When rhombohedral AlIn<sub>4</sub>P<sub>4</sub>As (space group R3m, no. 160) is calculated with PET-OMAD-S (machine-learned potential), the arithmetic mean of the Voigt and Reuss shear moduli is 30.38 GPa, the modulus of elasticity (Hill average) is 78.76 GPa, the C<sub>11</sub> is 110.9 GPa, the C<sub>12</sub> is 44.00 GPa, the C<sub>13</sub> is 37.09 GPa and the C<sub>33</sub> is 122.2 GPa.
When a (11-20) slab of hexagonal antiperovskite Ba<sub>3</sub>NSb (11.4 Å thick) is calculated with RPBE, the ionization energy is 1.24 eV.
When orthorhombic scandium niobate (space group Cmc2<sub>1</sub>, no. 36) is calculated with DFT (LDA), the average volume per atom is 12.3 A^3/atom.
When a neutral phosphorus vacancy (next to 4 In) in tetragonal AlInP<sub>2</sub> (space group P-4m2, no. 115) ((001)-oriented, in-plane biaxial strain of -1%, supercell size 32 atoms) is calculated with AM05, the calculated max. energy gap near E<sub>F</sub> is 0.643 eV and the calculated HOMO-LUMO energy gap ΔE<sub>HL</sub> is 0.000 eV. As measured, Al0.5In0.5P (alloy, F-43m) has a smallest direct gap of 2.61 eV (film, 6e+17 carriers per cm³, p-type cladding layer in laser structure, photoreflectance).
We ran DFT (LDA) on In3Al2As5 (space group Imm2) (remark: doubtful: it includes the strain energy of another functional's geometry) and found that its ΔE<sub>f</sub> is -0.30 eV per atom.
When the (001) surface of rutile-type ZrO2 (space group P42/mnm) (8.2 Å film) is calculated with DFT-PBE, the specific surface energy is 1.76 J/m^2. When ZrO2 (amorphous) is measured, the mean surface energy is 0.7 J/m² (surface enthalpy, derived from experimental data).
When a (100) slab of orthorhombic Nb<sub>3</sub>TaN<sub>4</sub> (space group Imm2, no. 44) (4.4 Å thick) is calculated with DFT-PBEsol, the near-Fermi-level density of states (DOS, window half-width ≈ 0.2 eV) is 0.719 states/eV per atom.
When lead substituting for tantalum in trigonal NbTaC (space group P3m1, no. 156) (doped with 11.1% lead) is calculated with DFT-PBEsol, the lattice parameter a is 3.112 Å, the c-axis length is 4.978 Å, the average nearest-neighbor distance at the 3-coordinate dopant site is 2.498 Å and the ΔV/V (per-atom volumes) is 1.499 %.
We ran PET-MAD-S 1.6 (machine-learned potential) on the (11-20) surface of MgZnSe2 (space group P3m1) (6.2 Å film) and found that its specific surface energy is 0.47 J/m^2.
When a 2D sheet of orthorhombic tungsten ditelluride (space group Pmn2<sub>1</sub>, no. 31) (2 monolayers) is calculated with DFT-PBE (remark: doubtful: the average over energy may be far from the value at the Fermi level itself, and can even change the other way), the near-Fermi-level density of states (DOS, window half-width ≈ 0.2 eV) is 0.191 states/eV per atom.
When Sn2S3Te (space group Imm2) is calculated with DFT-PBE, the near-Fermi-level density of states (DOS, window half-width ≈ 0.4 eV) is 0.170 states/eV per atom.
We ran PET-OMAD-S (machine-learned potential) on monoclinic ZrHf<sub>5</sub>N<sub>6</sub> (space group C2/m, no. 12) and found that its ΔE<sub>f</sub> is -1.95 eV per atom.
We ran DFT-PBE on gallium substituting for antimony in hexagonal Hf<sub>3</sub>Sb (space group P6<sub>3</sub>/mmc, no. 194) (1 in every 6 substituted) and found that its lattice parameter a is 6.210 Å, its c-axis length is 5.113 Å, its average nearest-neighbor distance at the 12-coordinate dopant site is 3.076 Å and its ΔV/V (per-atom volumes) is -1.061 %.
When orthorhombic W<sub>6</sub>Ta (space group Fmmm, no. 69) is calculated with SevenNet-0 (machine-learned potential), the bulk modulus is 273 GPa.
We ran DFT-r2SCAN on rutile MnF2 (space group P42/mnm) and found that its lattice parameter a is 4.867 Å and its c-axis length is 3.294 Å. In experiments on MnF2 (P42/mnm), a = 4.875 Å (rutile).
We ran PBE+U on a (101) thin film of cupric oxide (≈8 Å thick, O → Se substitution at the outermost O sites) (remark: doubtful) and found that its work function is 5.03 eV.
When a (110) slab of alpha-cesium chloride (14.1 Å thick) is calculated with DFT-r2SCAN, the ionization energy is 5.68 eV. In the lab, CsCl (Pm-3m) shows an ionisation energy of 7.71 eV (photoelectric threshold).
When a (100) slab of tetragonal Pb<sub>3</sub>STe<sub>2</sub> (space group I4/mmm, no. 139) (4.5 Å thick) is calculated with DFT-PBE (remark: doubtful: it includes the strain energy of another functional's geometry), the specific surface energy is 0.12 J/m^2.
We ran RPBE on rhombohedral GeLu<sub>2</sub>TiO<sub>6</sub> (space group R3, no. 146) (remark: doubtful: it includes the strain energy of another functional's geometry) and found that its ΔE<sub>f</sub> is -2.74 eV per atom.
When WC-type vanadium nitride is calculated with DFT-PBE, the average volume per atom is 8.6 A^3/atom. Measurements on VN (Fm-3m) find a volume of 8.79 Å³/atom (diffraction).
When As substituting for S (site 3 of 3) in Mo4S3Se5 (space group P3m1) (1 in 9) is calculated with PBE+D3(BJ), the lattice parameter a is 3.238 Å, the c-axis length is 24.70 Å, the average nearest-neighbor distance at the 3-coordinate dopant site is 2.549 Å and the ΔV/V (per-atom volumes) is -0.323 %.
When a (11-20) slab of rhombohedral Ti<sub>4</sub>CN<sub>3</sub> (space group R-3m, no. 166) (7.5 Å thick) is calculated with DFT-PBEsol, the calculated bandgap is 0.00 eV.
When ScGeBiTe4 (space group R3m) is calculated with r2SCAN+rVV10, the lattice parameter a is 4.240 Å and the c-axis length is 41.37 Å.
When a (001) slab of orthorhombic bismuth phosphate (space group Cmcm, no. 63) (10.8 Å thick) is calculated with MS2, the conduction band minimum below the vacuum level is 3.25 eV.
When a neutral zinc vacancy (site 1 of 2) in hexagonal Zn<sub>2</sub>HgS<sub>3</sub> (space group P6<sub>3</sub>mc, no. 186) (36-atom supercell, elemental reference states) is calculated with DFT-PBE, the formation energy is 3.68 eV.
We ran revTPSS on zeta′-SnAu<sub>5</sub> and found that its near-Fermi-level density of states (DOS, window half-width ≈ 0.4 eV) is 0.285 states/eV per atom.
We ran WC on cubic In<sub>4</sub>Sb<sub>3</sub>As (space group P-43m, no. 215) (remark: doubtful) and found that its largest normal-mode wavenumber at the simulation cell's Brillouin-zone center is 193.0 cm^-1.
We ran PET-OMat-S (machine-learned potential) on Mn2CoO3 (space group Immm) and found that its average volume per atom is 11.0 A^3/atom.
We ran DFT (LDA) on antimony substituting for vanadium in hexagonal VMoS<sub>4</sub> (space group P-6m2, no. 187) (1 in every 4 substituted) and found that its near-Fermi-level density of states (DOS, window half-width ≈ 0.4 eV) is 0.367 states/eV per atom, its M<sub>tot</sub> per cell is 0.000 μ_B and its maximum local spin moment is 0.000 μ_B.
We ran optB88-vdW on a (001) slab of rock salt scandium nitride (space group Fm-3m, no. 225) (13.6 Å thick) and found that its ionization energy is 3.54 eV.
When tetragonal ZrNbCN (space group P4/mmm, no. 123) is calculated with DFT-PBEsol, the near-Fermi-level density of states (DOS, window half-width ≈ 0.2 eV) is 0.358 states/eV per atom and the avg. Fermi velocity v<sub>F</sub> is 7.902 10⁵ m/s.
When a (111) slab of cubic Pt<sub>3</sub>Gd (space group Pm-3m, no. 221) (9.4 Å thick) is calculated with DFT-PBEsol, the near-Fermi-level density of states (DOS, window half-width ≈ 0.2 eV) is 0.920 states/eV per atom, the DOS spin polarization near E<sub>F</sub> is -1.09 % and the maximum local spin moment is 6.930 μ_B.